r2SCAN+rVV10 run on Y5Pb3 (space group P6_3/mcm) finished: E_f = -0.76 eV atom⁻¹; vs measured: formation enthalpy = -0.6716 eV/atom (high-temperature direct synthesis calorimetry)
rev-vdW-DF2 run on InTe3 (space group Cmcm) finished: E_f = -0.13 eV atom⁻¹
r²SCAN run on spinel CuInSnS4 (space group Imma) finished: clamped-ion permittivity ε_∞ computed with the r2SCAN functional = 8.92
r²SCAN run on TaNb2O6 (space group P4_2/mnm), Vac_Nb⁰ center finished: M_tot(with vacancy) − M_tot(pristine) = 1.77 Bohr magnetons
r²SCAN run on Zr3Cu4Si4 (space group Immm) finished: net magnetic moment μ = 0.00 Bohr magnetons per atom
r²SCAN run on V32C15F (space group C2), ISPIN = 1 finished: E_f = -0.57 eV atom⁻¹
r2SCANh run on Mg7HgZn8Si16As32 (space group I-4) finished: net magnetic moment μ = 0.00 Bohr magnetons per atom
r2SCAN+rVV10 run on Cs2NaYCl6 (dicesium sodium yttrium hexachloride) (space group Fm-3m) finished: volumetric mass density = 3.27 g/cm³, energy relative to competing phases = -30 meV atom⁻¹, crystal binding energy relative to isolated atoms = 4.02 eV atom⁻¹